Simulation summary

half-Heusler BiGdPd
functional: PBE
spin moment of Gd: 6.96 μB

skutterudite iridium triantimonide
functional: PBE
lattice constant a: 9.394 Å
lab value: a = 9.253 Å (skutterudite, 298 K)

GdAlO3 perovskite (Pnma)
functional: BEEF-vdW
volume: 10.7 Å³/atom
lab value: volume = 10.38 Å³/atom (295 K, diffraction)

AlAu2Hf (Fm-3m)
functional: rev-vdW-DF2
lattice constant a: 6.580 Å
lab value: a = 6.55 Å (Cu2AlMn type, from two-phase alloy of this nominal composition, X-ray powder diffraction)

B2 CoHf (Pm-3m)
functional: vdW-DF-cx
volume: 15.1 Å³/atom
lab value: volume = 15.84 Å³/atom (diffraction)

rutile iron(II) fluoride
functional: r2SCAN
lattice constant a: 4.653 Å
lattice constant c: 3.327 Å
lab value: a = 4.694, c = 3.31 Å (rutile)

half-Heusler titanium cobalt antimonide
functional: BEEF-vdW
isotropic shear modulus: 74.1 GPa
isotropic Young's modulus: 188 GPa
isotropic Poisson's ratio: 0.271
elastic constant C11: 252 GPa
elastic constant C12: 80.3 GPa
elastic constant C13: 80.3 GPa
lab value: Young's modulus = 196 GPa (half-Heusler, polycrystal, PEM)

NaI (Fm-3m)
functional: HSEsol
remark: without LO-TO splitting
highest zone-center phonon frequency: 117 cm-1
lab value: NaI (Fm-3m): highest zone-centre phonon = 115 cm⁻¹ (film, far-infrared transmission)